hybrid DFT (HSE06) gives CaMgCdTe3 (Cc) a calculated bandgap of 2.90 eV.
hybrid DFT (HSE06) predicts that magnesium metasilicate (P-1, No. 2) has a calculated bandgap of 6.30 eV. Experiment gives MgSiO3 (enstatite, Pbca) a band gap of 8.8 eV (300 K, normal-incidence specular reflectance).
rev-vdW-DF2 gives Bi3Rh (Pnma, No. 62) a calculated bandgap of 0.00 eV. In experiments on it, the band gap is 0 eV (NiB3 type, orthorhombic, a metal, no gap).
hybrid DFT (HSE06) gives thorium ditelluride (Pnma, No. 62) a calculated bandgap of 0.50 eV.
DFT (r2SCAN) gives scandium tantalate (I-4m2, No. 119) a calculated bandgap of 3.25 eV.
DFT (r2SCAN) predicts that bismuth tetroxide (C2/c, No. 15) has a calculated bandgap of 1.65 eV. When BiO2 (C2/c) is measured, the optical gap is 2.0 eV (at an unstated temperature).
DFT (r2SCAN) predicts that W3RuNi2O12 (Cmm2, No. 35) has a calculated bandgap of 0.00 eV.
G0W0 with spin-orbit coupling predicts that double perovskite strontium aluminum tantalate (Fm-3m, No. 225) has a calculated bandgap of 5.87 eV.
hybrid DFT (HSE06) gives WTaCuO6 (P-42_1m, No. 113) a calculated bandgap of 2.54 eV.
hybrid DFT (HSE06) predicts that Ga2Cu2Si3P4S4 (P-4, No. 81) has a calculated bandgap of 2.09 eV.
hybrid DFT (HSE06) gives WTeSe (R3m, No. 160) a calculated bandgap of 1.31 eV.
DFT (r2SCAN) gives Co24Ni5 (I-43m) a calculated bandgap of 0.00 eV.
hybrid DFT (HSE06) gives RbLi2TaSi4O12 (C2) a calculated bandgap of 6.42 eV.
hybrid DFT (HSE06) predicts that Al2Be3Sr2O8 (Pmn2_1, No. 31) has a calculated bandgap of 5.73 eV.
hybrid DFT (HSE06) predicts that SiO2 (C2) has a calculated bandgap of 7.63 eV. As measured, SiO2 (quartz, P3121) has a band gap of 9.0 eV (approximate).
DFT (r2SCAN) gives ZnRu3 (Pbcm, No. 57) a calculated bandgap of 0.00 eV.
hybrid DFT (HSE06) predicts that CaPoO3 (Pnma, No. 62) has a calculated bandgap of 4.41 eV.
hybrid DFT (HSE06) predicts that IrY14Na2O14I14Br5 (P-1, No. 2) has a calculated bandgap of 2.36 eV.
an optimally tuned hybrid with spin-orbit coupling predicts that KLiCuPO4 (P32) has a calculated bandgap of 6.38 eV.
hybrid DFT (HSE06) predicts that CuAlPo2 (I-42d) has a calculated bandgap of 0.64 eV.
hybrid DFT (HSE06) gives Co2Sb3As (P2_1, No. 4) a calculated bandgap of 0.00 eV.
r2SCAN+rVV10 gives PdK2Se2 (Cmc2_1, No. 36) a calculated bandgap of 1.20 eV.
DFT (r2SCAN) gives V4Sn3O16 (C2/m, No. 12) a calculated bandgap of 1.04 eV.
r2SCAN+rVV10 predicts that RhSmO3 (P2_1/m, No. 11) (remark: 4f levels left out) has a calculated bandgap of 1.03 eV.